First-principles data

formula; symmetry; case; functional; remark; result; observed
InAl3TeSe3; Cm; -; DD-r²SCANH; -; calculated band-gap energy 2.1 eV; -
Ag3Ga; P-6m2; -; DFT (r2SCAN); -; "D(E) averaged from about 0.2 eV below to about 0.2 eV above E_F 0.244 states/eV per atom; average band velocity magnitude at E_F 10.68 10⁵ m/s; VRH shear modulus G 29.24 GPa; Hill-averaged Young's modulus 79.79 GPa; elastic modulus C11 132.5 GPa; elastic modulus C12 82.00 GPa"; -
Ba2Zn3Si; P-6m2; -; DFT (PBEsol); -; "elastic modulus C33 54.32 GPa; elastic modulus C44 9.72 GPa; Drude ħω_p (rms average over x, y and z) 3.614 eV; basal-plane Drude plasma energy ħω_p 4.166 eV; Drude plasma energy ħω_p along the c axis 2.115 eV; directionally averaged resistivity–mean free path product 20.30 10⁻¹⁶ Ω m²"; -
InAlGa2P2Bi2; Amm2; -; DFT (PBEsol); -; formation energy per atom 0.0 eV per atom; -
AcOH; R-3m; -; DFT (PBEsol); -; static k value 14; -
Y2ZnIn; P4/mmm; -; MACE-MPA-0 (machine-learned potential); -; compression modulus 58 GPa; -
MgO; R3m; -; DFT (PBEsol); -; calculated smallest valence-to-conduction band gap at the same k-point 3.453 eV; MgO (Fm-3m): band gap = 7.8 eV
Nb2Pd3; Immm; [010] axis strained uniaxially by -1.5%; DFT (PBEsol); -; "D(E) averaged from about 0.2 eV below to about 0.2 eV above E_F 0.705 states/eV per atom; strain energy 1.817 meV atom⁻¹; uniaxial stress (tension positive) -2.634 GPa"; -
AgCuAl2O4; P-6m2; biaxial ε_∥ = -2.4%, (0001) plane; r²SCAN+rVV10; -; calculated smallest valence-to-conduction band gap at the same k-point 2.265 eV; -
Hg4ZnSeTe4; R3m; -; PET-OMAD-S (machine-learned potential); without LO-TO splitting; highest phonon wavenumber at q = 0 (without LO–TO splitting) 181 cm⁻¹; -
Sr2AuO2Cl; R-3m; -; hybrid DFT (HSE06); -; calculated band-gap energy 3.8 eV; -
LaPtZn; P63/mmc; -; SevenNet-l3i5 (machine-learned potential); doubtful: it relaxed to a cell whose proportions differ from the given one's by over 8%; mean atomic volume 22 Å^3/atom; -
NbFeSb half-Heusler; -; (001)-plane biaxial strain: -3%, cell clamped out of plane; GLLB-SC; -; calculated smallest valence-to-conduction band gap at the same k-point 2.001 eV; -
Sr2FeCuO6; R-3; -; r²SCAN+SOC; -; calculated band-gap energy 0.0 eV; -
NaSrAlH6; F-43m; +4.5% shear strain between [001] and [110]; DFT (LDA); -; calculated band-gap energy 2.2 eV; -
AuBO2; I-42d; -; SCAN+rVV10; -; calculated band-gap energy 0.0 eV; -
ZrZnBi; I4/mmm; -; mBEEF; -; D(E) averaged from about 0.2 eV below to about 0.2 eV above E_F 0.483 states/eV per atom; -
Cd3HgSb4AsP3; Cm; -; DFT (PBEsol); -; compression modulus 45 GPa; -
Ag3SbS2Te2; C2; -; hybrid DFT (HSE06); -; formation energy per atom -0.1 eV per atom; -
YRhP; P-62m; -; r²SCAN+SOC; -; formation energy per atom -1.3 eV per atom; -
SiP; R-3m; -; r²SCAN+D3(BJ); -; mean atomic volume 20 Å^3/atom; SiP (Cmc21): volume = 20.64 Å³/atom (293 K, diffraction)
BaO3; Aea2; at 7.5 GPa; MACE-MPA-0 (machine-learned potential); "doubtful: it relaxed to a cell whose proportions differ from the given one's by over 8%; without LO-TO splitting"; highest phonon wavenumber at q = 0 (without LO–TO splitting) 877 cm⁻¹; -
BaTaN2; R-3m; -; hybrid DFT (HSE06); -; mean atomic volume 14 Å^3/atom; -
Al2PAs; R3m; -; PET-MAD-S 1.6+D3(BJ) (machine-learned potential); -; formation energy per atom -0.7 eV per atom; -